* andalusite (Al2SiO5): HSE06 hybrid DFT magnetic moment 0.00 μ_B/atom
* W2V2SrBa3O12 (No. 148): r²SCANh E_form -2.89 eV/atom
* BaCd2As2O8 (No. 148), (0001)-oriented surface: r2SCAN meta-GGA ionization potential 5.84 eV
* Hf2NiO6 (No. 2): r²SCAN+U density 7.90 g/cm^3, decomposition energy ΔE_d (compound minus competing phases) 151 meV/atom
* Cr4MnCu3O12 (No. 204): r2SCAN meta-GGA density 5.76 g/cm^3, decomposition energy ΔE_d (compound minus competing phases) 105 meV/atom, cohesive energy (E_coh) 4.84 eV/atom, density of states at the Fermi level 0.54 per eV per atom
* Co3YB2 (No. 191): r2SCAN meta-GGA maximum local magnetic moment 0.62 Bohr magnetons, spontaneous magnetization 0.00 T, absolute value of the spin polarization at E_F 0.00 %, ferromagnetic stabilization energy relative to the lowest competing magnetic order -16 meV per magnetic atom
* CaSeO4 (No. 74): r2SCAN meta-GGA calculated bandgap energy 4.23 eV
* Mn5SiO12 (Cmmm): r²SCAN+U calculated bandgap energy 0.80 eV
* Pd2CoTe2 (No. 150), treated as non-magnetic: r2SCAN meta-GGA E_form -0.17 eV/atom
* NbAsO3 (No. 4): PET-MAD, harmonic, on a structure that the potential relaxed and DFT didn't minimum optical mode frequency at Γ from a machine-learning force field (MLFF, imaginary modes negative) 7 1/cm, ML-potential frequency of the top Gamma-point phonon excluding the LO shift 887 1/cm, MLIP-predicted frequency of the softest cell-doubling mode (negative for an unstable mode) -18 1/cm, MLIP minimum phonon frequency ω_min (negative if imaginary, otherwise 0) -18 1/cm, phonon ω_max (MLIP) 912 1/cm
* W5SrGe3 (No. 25): r2SCAN meta-GGA E_form -0.12 eV/atom
* Al3Zn5Cu2Ni8Ta2 (No. 160): GGA-PBEsol density 9.20 g/cm^3, decomposition energy ΔE_d (compound minus competing phases) 32 meV/atom, density of states at the Fermi level 0.46 per eV per atom
* Al3Ni8Ti5 (No. 221): r2SCAN meta-GGA shear modulus 62 GPa, Young's modulus of elasticity 166 GPa
* La3Pt2Au3Bi (P-62m), (11-21) surface: GGA-PBEsol specific surface energy 0.87 J/m2
* Ga2Mg2O5 (No. 3): r2SCAN meta-GGA magnetic moment 0.00 μ_B/atom
* Ni3Ti-type Pt3Hf, (10-10)-oriented surface: r2SCAN meta-GGA specific surface energy 2.20 J/m2
* β-PbO2: r2SCAN meta-GGA density 9.39 g/cm^3, decomposition energy ΔE_d (compound minus competing phases) -45 meV/atom, cohesive energy (E_coh) 3.80 eV/atom, density of states at the Fermi level 0.04 per eV per atom; vs experiment: density 9.375 g/cm³ (plattnerite, given as specific gravity), cohesive energy 970.7 kJ/mol (298 K)
* In2SbTe2 (No. 6): r²SCAN+rVV10 atomic volume 36.9 Å3/atom
* VSc2Te5 (No. 5): r²SCAN+rVV10 E_form -1.09 eV/atom
* Be6Pd4CoFe (No. 123): r2SCAN meta-GGA calculated bandgap energy 0.00 eV
* Co3Fe3Si2 (No. 160): r2SCAN meta-GGA magnetic moment 1.38 μ_B/atom; vs experiment: Fe1.5Co1.5Si (alloy, Fm-3m): saturation moment per atom 1.405 μB (1.8 K, SQUID magnetometry)
* NiMo2O7 (C2): r²SCAN+U+rVV10 magnetic moment 0.00 μ_B/atom
* C5H4 (No. 8), (110)-oriented surface: r²SCAN+rVV10 specific surface energy 0.13 J/m2
* TaSn (Pmma): r2SCAN meta-GGA E_form 0.04 eV/atom
* Mn2Cr3 (No. 139), (102)-oriented surface: r²SCAN+rVV10 work function Φ 4.07 eV
* Ru2SrTe5 (No. 29): r2SCAN meta-GGA density 7.12 g/cm^3, decomposition energy ΔE_d (compound minus competing phases) 154 meV/atom, cohesive energy (E_coh) 3.87 eV/atom
* Ti2AlAgO6 (No. 6): r2SCAN meta-GGA magnetic moment 0.00 μ_B/atom
* BaYCuFeO5 (P4mm): r²SCAN+U E_form -2.49 eV/atom
* CrMoO4 (Cmmm): r²SCAN+U density 5.54 g/cm^3
* MnMo3 (No. 223): r2SCAN meta-GGA E_form 0.06 eV/atom
* La2Tc3O9 (P-3c1), (11-22) surface: r2SCAN meta-GGA specific surface energy 1.49 J/m2
* ScAuGeO5 (No. 8): r2SCAN meta-GGA calculated bandgap energy 1.70 eV